Computed values

| formula | space group | system | method | remark | result | expt. |
|---|---|---|---|---|---|---|
| RhPt(11-20) surface | R-3m | d_slab = 6.9 Å | DFT (PBE) | - | workfunction 4.91 eV | - |
| Ga3P2As(010) surface | Imm2 | d_slab = 17.5 Å | DFT (PBEsol) | - | average nearest-neighbor distance 2.360 Å; separation of the film's two opposite outermost atomic planes 16.01 Å; shortest interatomic distance 2.329 Å | - |
| NiCu2 | Immm | - | DFT-LDA | doubtful | D(E) averaged from about 0.4 eV below to about 0.4 eV above EF 0.777 states/eV per atom | - |
| TiVO4 | Cmmm | neutral missing titanium atom, 24-atom supercell | RPBE | doubtful: the average over energy may be far from the value at the Fermi level itself, and can even change the other way | D(E) averaged from about 0.4 eV below to about 0.4 eV above EF 0.053 states/eV per atom | - |
| CrWB2 | Amm2 | - | DFT-LDA | - | a 2.971 Å; cell parameter along the b axis 3.026 Å; c-axis length 8.101 Å; crystal density 11.74 g/cm3; average nearest-neighbor distance 2.008 Å; shortest interatomic distance 1.788 Å | - |
| SnHfGe2O8 | P2 | - | SevenNet-l3i5 (machine-learned potential) | - | speed of sound (shear waves, polycrystal) 3.496 km/s; Debye temperature ΘD from the average sound velocity 523.0 K | - |
| NaCl-type YSb | - | - | PET-OMAD-S (machine-learned potential) | - | mean atomic volume 28.6 Å³ per atom | volume 29.28 Å³/atom (diffraction) |
| AgPb(110) surface | Pm-3m | d_slab = 15.5 Å | WC | doubtful: it includes the strain energy of another functional's geometry | surface energy γ 0.58 J/m^2 | - |
| antifluorite Li2Se | Fm-3m | (111) surface, 3.4 Å film | PET-MAD-S 1.6 (machine-learned potential) | - | surface energy γ 0.35 J/m^2 | - |
| Cd2In3GaS8 | C2 | - | PET-MAD-S 1.6 (machine-learned potential) | - | speed of sound (shear waves, polycrystal) 1.961 km/s; Debye temperature ΘD from the average sound velocity 222.2 K | - |
| Al4PAs3 | Cm | - | GFN1-xTB (tight binding) | - | mean atomic volume 21.5 Å³ per atom | - |
| YSc3InN5(010) surface | Imm2 | d_slab = 9.2 Å | r2SCAN meta-GGA | - | electron affinity 2.77 eV | - |
| Sc4AlN5 | I4/m | - | DFT (PBEsol) | - | incompressibility 221 GPa | - |
| Al2BAs3 | P3m1 | neutral missing aluminum atom (site 1 of 2), 24-atom supercell | DFT (PBEsol) | - | mean outward NN displacement Δr around the defect -0.287 Å; largest displacement of a host atom 0.324 Å | - |
| SbBr3 | R-3 | sheet, 4 layers | PBE0@PBE | - | VBM depth below vacuum 7.52 eV | - |
| PdZnAl4(11-20) surface | R-3m | d_slab = 4.2 Å | r2SCAN meta-GGA | doubtful: it includes the strain energy of another functional's geometry | surface energy γ 1.22 J/m^2 | - |
| HfSiC2(11-20) surface | R3m | d_slab = 8.3 Å | DFT (PBE) | - | theoretical Eg^dir 0.836 eV | - |
| MnSn2(101) surface | I4/mcm | d_slab = 6.2 Å | DFT-LDA | - | magnetization M 0.73 μB per atom | - |
| MgCuAl2 | Cmcm | (010) surface, 4.6 Å film | DFT (PBEsol) | - | workfunction 3.83 eV | - |
| VOTe(100) surface | Cmmm | d_slab = 12.8 Å | r2SCAN meta-GGA | - | D(E) averaged from about 0.2 eV below to about 0.2 eV above EF 0.514 states/eV per atom; spin polarisation in the vicinity of the Fermi level 67.97 %; largest atomic spin magnetic moment 1.643 Bohr magnetons | - |
| MgZn3O4 | Pm-3m | - | DFT (PBEsol) | - | largest normal-mode wavenumber at the simulation cell's Brillouin-zone center 474.6 cm-1; mixing energy relative to MgO and ZnO in the Fm-3m structure -6.228 meV per atom | - |
| RuAl | - | (110)-cut slab, ~8 Å thick | DFT (PBEsol) | - | D(E) averaged from about 0.2 eV below to about 0.2 eV above EF 0.879 states/eV per atom | - |
| ZrTiO4 | I-4m2 | (100) surface, 3.9 Å film | DFT (PBEsol) | - | electron affinity 3.70 eV | - |
| EuMnO2 | R-3m | - | WC | not the ground state; doubtful | magnetization M 0.50 μB per atom | - |
| CuAl2 | Cmmm | (010) surface, 5.8 Å film | PW91 | - | workfunction 4.44 eV | - |
| HfZr | P-6m2 | substitutional yttrium on the zirconium site, substitution level 1/18 | PET-OMat-S (machine-learned potential) | - | substitutional energy 0.37 eV | - |
| wurtzite CdS | P63mc | neutral Cd vacancy, 36-atom cell | DFT (PBEsol) | - | mean outward NN displacement Δr around the defect -0.113 Å; largest displacement of a host atom 0.124 Å | - |
| Sn3SeTe2 | P-3m1 | (10-10) surface, 7.6 Å film | r2SCAN meta-GGA | - | VBM depth below vacuum 4.98 eV | - |
| Al5P2As3 | R3m | - | SevenNet-0 (machine-learned potential) | - | frequency of the lowest Γ-point optical mode (negative values denote imaginary frequencies) 56.85 cm-1 | - |
| MnSO4 | Cmcm | neutral missing manganese atom, 36-atom supercell | DFT (PBE) | - | mean outward NN displacement Δr around the defect 0.253 Å; largest displacement of a host atom 0.300 Å | - |
| GaAlAsSb(11-20) surface | P3m1 | d_slab = 8.5 Å | PBE+D3 | doubtful: it includes the strain energy of another functional's geometry | surface energy γ 0.61 J/m^2 | - |
| monoclinic AlNbO4 | C2/m | N substituting for O (site 2 of 4), 1 in 32 | r2SCAN meta-GGA | doubtful: the cell isn't fully relaxed | net spin magnetic moment per cell 1 Bohr magnetons; largest atomic spin magnetic moment 0.586 Bohr magnetons | - |